DFT results

NaSi3As3 (Pbam); DFT-r2SCAN; average volume per atom 23.6 Å3/atom
Zr6Pd16Al7 (Fm-3m); DFT-r2SCAN; average volume per atom 16.1 Å3/atom
C4H4O4 (P21/c); r²SCAN+rVV10; average volume per atom 9.0 Å3/atom; vs experiment: volume = 9.78 Å³/atom (180 K, diffraction)
gold scandium tin telluride (AuScSnTe3) (P21/m); r²SCAN+rVV10; average volume per atom 27.8 Å3/atom
Po3Br (P-1); r²SCAN+rVV10; average volume per atom 36.5 Å3/atom
Ti5C3As2 (R-3m); DFT-r2SCAN; average volume per atom 12.6 Å3/atom
thallium cadmium molybdenum fluoride (Tl2CdMoF6) (Fm-3m); r²SCAN+U; average volume per atom 17.3 Å3/atom
dysprosium iridium silicide (Dy5Ir4Si10) (P4/mbm); DFT-r2SCAN; average volume per atom 17.8 Å3/atom
rubidium thulium neptunium selenide (Rb2Tm2NpSe6) (C2/m); r²SCAN+rVV10; average volume per atom 31.9 Å3/atom
MnNi6Rh5 (Immm); DFT-r2SCAN; average volume per atom 12.4 Å3/atom
potassium zirconium telluride (KZr2Te6) (Amm2); r²SCAN+rVV10; average volume per atom 31.3 Å3/atom
potassium barium fluoride (KBa2F6) (Immm); DFT-r2SCAN; average volume per atom 19.8 Å3/atom